Computed values

crystal  space group  system  theory  remark  result  expt.
CuAsO2  Immm  at 4 GPa  LDA  doubtful: it includes the strain energy of another functional's geometry  enthalpy difference with respect to the P3m1 structure -103.8 meV per atom  -
ordered CaCd0.5Zn0.5O2  Pm  -  PBE  -  m_h* (harmonic average over directions) 1.352 m₀  -
IrNiSi  F-43m  -  PBEsol  -  E_f 0.00 eV per atom  -
Pb6S5Se  P-3m1  +4.5% biaxial strain in the (0001) plane, other dimensions held  CHGNet 0.3.0 (machine-learned potential)  -  elastic strain energy 29.14 meV per atom; average in-plane normal stress (+ tensile, − compressive) 3.685 GPa  -
antifluorite Li2Te  Fm-3m  at 0.5 GPa  r²SCAN  -  cell volume per atom 22.5 Å3/atom  Li2Te (Fm-3m) at ambient pressure: volume = 22.93 Å³/atom (diffraction)
RuCo2Ni  P-6m2  -  PBEsol  -  cell volume per atom 11.2 Å3/atom  -
CsPtFeF5  Imma  -  r²SCAN  -  magnetic moment per atom 0.00 μ_B/atom  -
BaSrO20  P422  +1% uniaxial strain along [110]  PBE+D3(BJ)  -  D(E) averaged from about 0.4 eV below to about 0.4 eV above E_F 0.592 states/eV per atom; elastic strain energy 0.072 meV per atom; uniaxial stress (tension positive) 0.331 GPa  -
ordered Ga0.6Al0.4N  I-4m2  -  LDA  -  computed bandgap 2.31 eV  Ga0.6Al0.4N (alloy, wurtzite, P63mc): band gap = 4.22 eV (film, 295 K, optical transmission)
AgReS4  I41/amd  -  PBE  doubtful  electron effective mass 2.04 m₀  -
Ba3CaCr4O12  P1  -  PBE+U  -  magnetic moment per atom 0.40 μ_B/atom  -
MgAs2O6  P42/mnm  -  PBEsol  -  m_h* (harmonic average over directions) 1.518 m₀; polycrystalline shear modulus in the Voigt-Reuss-Hill approximation 108.8 GPa; Young's modulus (Voigt–Reuss–Hill average) 275.6 GPa; second-order elastic constant C11 248.7 GPa; second-order elastic constant C12 177.6 GPa  -